formula	symmetry	theory	cell volume per atom [Å3/atom]	experiment
Yb5Ir3	P4/ncc	r2SCAN	23	-
AgZn2	Cmcm	r2SCAN	15	-
NdRh3B2	P6/mmm	r2SCAN	13	volume 13.33 Å³/atom (diffraction)
La8RuCu2	C2/m	r2SCAN	30	-